{"compound": "CsCl-type GdMg", "method": "DFT (PBE)", "volume [Å³/atom]": 28.2, "experimental value": "volume = 27.96 Å³/atom (diffraction)"}
{"compound": "monoclinic Mg₃AlBN₄", "space_group": "P2/m", "method": "r2SCAN meta-GGA", "volume [Å³/atom]": 11.7}
{"compound": "cubic intermetallic SmBi₃", "space_group": "Pm3̄m", "method": "r²SCAN+rVV10", "E_f [eV/atom]": -0.47}
{"compound": "orthorhombic intermetallic CeCo₂Ni₃", "space_group": "Cmmm", "method": "r2SCAN meta-GGA", "volume [Å³/atom]": 13.6}
{"compound": "hexagonal yttrium magnesium beryllium silicide (Y₃Mg₃BeSi₂)", "space_group": "P6̄2m", "method": "r2SCAN meta-GGA", "modulus of rigidity [GPa]": 55, "modulus of elasticity in tension [GPa]": 131}
{"compound": "orthorhombic cesium cobalt sulfide (Cs₃CoS₃)", "space_group": "Cmcm", "system": "element: Co", "method": "PBEsol+U+V (U and V by linear response)", "maximum atomic moment m_max within PBEsol+U+V [μB]": 2.54}
{"compound": "KMnFeSe3", "space_group": "C2221", "method": "r2SCAN meta-GGA", "E_f [eV/atom]": -0.90}
{"compound": "tetragonal zirconium iron silicide (ZrFe₂Si₂)", "space_group": "I4/mmm", "method": "r2SCAN meta-GGA", "E_f [eV/atom]": -0.56}
{"compound": "tetragonal intermetallic Hf₅WOs₄", "space_group": "P4/mmm", "method": "DFT (PBE)", "volume [Å³/atom]": 17.6}
{"compound": "monoclinic potassium gold sulfide (KAuS₂)", "space_group": "C2/m", "method": "r2SCAN meta-GGA", "volume [Å³/atom]": 27.9}
{"compound": "hexagonal lithium beryllium antimonide (LiBeSb)", "space_group": "P6₃mc", "method": "HSE06 hybrid DFT", "computed band gap [eV]": 1.32}
{"compound": "cubic lead dibromide (PbBr₂)", "space_group": "Fm3̄m", "method": "r²SCAN+rVV10", "E_f [eV/atom]": -1.01, "experimental value": "PbBr2 (Pnma): formation enthalpy = -277.4 kJ/mol (298 K)"}
{"compound": "cubic cesium indium fluoride (CsInF₃)", "space_group": "Fm3̄m", "method": "r²SCAN+rVV10", "total magnetic moment per atom [μ_B/atom]": 0.00}
{"compound": "hexagonal intermetallic Ir₃Pt₂Cu₃", "space_group": "P6̄m2", "method": "r2SCAN meta-GGA", "total magnetic moment per atom [μ_B/atom]": 0.00}
{"compound": "trigonal SrAlGeH", "space_group": "P3m1", "method": "HSE06 with spin-orbit coupling", "offset of the lowest direct bandgap above the fundamental bandgap (HSE06 hybrid functional with spin–orbit interaction) [eV]": 0.40, "Eg(HSE06) − Eg(HSE06+SOC) [eV]": 0.07}
{"compound": "tetragonal thorium tin oxide (Th₂SnO₂)", "space_group": "I4/mmm", "method": "DFT (PBE)", "D_calc [g cm⁻³]": 9.76, "formation energy with respect to competing phases [meV per atom]": 32, "E_coh [eV/atom]": 6.92, "density of states at the Fermi level [per eV per atom]": 0.18}